| crystal | space group | system | functional | remark | result | experiment |
|---|---|---|---|---|---|---|
| MnRbCs2O4 (100) surface | Imm2 | d_slab = 9.4 Å | HSE06 hybrid DFT | - | net magnetization 0.25 μ_B/atom | - |
| ZnAl2SiAs4 | I-42m | - | rVV10 | - | formation energy per atom -0.33 eV per atom | - |
| arsenopyrite-type RhP2 (100) surface | P21/c | d_slab = 5.3 Å | r2SCAN meta-GGA | - | work function φ 5.11 eV | - |
| Co2Cr (001) surface | Cmcm | d_slab = 5.9 Å | r2SCAN meta-GGA | doubtful | density of states within about 0.2 eV of the Fermi energy 0.964 states/eV per atom; spin polarisation in the vicinity of the Fermi level -18.62 %; maximum local spin moment 2.823 Bohr magnetons | - |
| xifengite (Fe5Si3) | - | point defect In_{Fe} (15-fold site), 1 out of 20 | r2SCAN+rVV10 | doubtful | total spin moment m_s of the cell 33.36 Bohr magnetons | - |
| SnPbS2 | R-3m | point defect Ga_{Sn}, 1 out of 8 | DFT (PBEsol) | - | calculated occupied-unoccupied gap 0.000 eV | - |
| ilmenite-type SnCaO3 (10-11) surface | - | d_slab = 18.2 Å | HISS+SOC | - | calculated bandgap energy 4.67 eV | bulk SnCaO3 (R-3): band gap 4.4 eV (powder, optical absorption) |
| CuSiO3 | Pmma | point defect P_{Si}, 25% P doping | PBEsol+SOC | not the ground state | total spin moment m_s of the cell 2.994 Bohr magnetons; maximum local spin moment 0.514 Bohr magnetons; maximum absolute m_orb over all atomic sites 0.064 Bohr magnetons | - |